Hole mobility at 300 K: theory against experiment

wurtzite GaN (P63mc)
- lab: 0.001 m²/(V s), or 10 cm²/(V s) (298 K, low field)
- lab: 30 cm²/(V s) (wurtzite)
- lab: 31 cm²/(V s) (295 K, Hall mobility)
- calculated, PBEsol on HSE06 bands + SOC: 59.89 cm²/(V s)
- calculated, AMSET (r2SCAN's bands fitted to HSE06's, with spin-orbit coupling): 88 cm²/(V s)

wurtzite ZnO (P63mc)
- lab: 8 cm²/(V s) (298 K)
- calculated, AMSET in r2SCAN: 14 cm²/(V s)

wurtzite CdS (P63mc)
- lab: 0.005 m²/(V s), or 50 cm²/(V s) (300 K, pure)
- calculated, PBEsol on HSE06 bands + SOC: 23.91 cm²/(V s)

zinc-blende BeTe
- lab: 20 cm²/(V s) (zincblende, 298 K)
- calculated, PBEsol on HSE06 bands + SOC: 611.7 cm²/(V s)